First-principles data

V4CrTe4 (space group I4/m); GGA-PBEsol; volume: 19.4 Å³/atom
reidite (ZrSiO4) (space group I41/a), +1.5% biaxial strain in the (110) plane; HSE06; volume: 10.0 Å³/atom; vs measured: unstrained ZrSiO4 (I41/a): volume 9.81 Å³/atom (diffraction)
monoclinic NbBiSr$_{2}$O$_{6}$ (space group C2/m); MACE-MPA-0 (machine-learned potential); bulk modulus: 123 GPa
orthorhombic GaB$_{2}$P$_{3}$ (space group Imm2); PET-MAD-S 1.6 (machine-learned potential) (remark: without LO-TO splitting); highest zone-center phonon frequency: 728 cm-1
tetragonal Y$_{4}$Ce$_{4}$Ba (space group I4/mmm); SevenNet-0 (machine-learned potential) (remark: doubtful: it relaxed to a cell whose proportions differ from the given one's by over 8%); lowest optical phonon at the zone centre (negative if imaginary): -31.46 cm⁻¹
Ti4CdSb (space group P-6m2); r²SCAN; computed band gap: 0.00 eV
monoclinic AlIn$_{2}$As$_{3}$ (space group Cm), using the In$_{2}$AlSb$_{3}$ cell parameters; HSE06; computed band gap: 0.00 eV
NbMnPtAl (space group F-43m); r2SCAN+rVV10; volume: 15.4 Å³/atom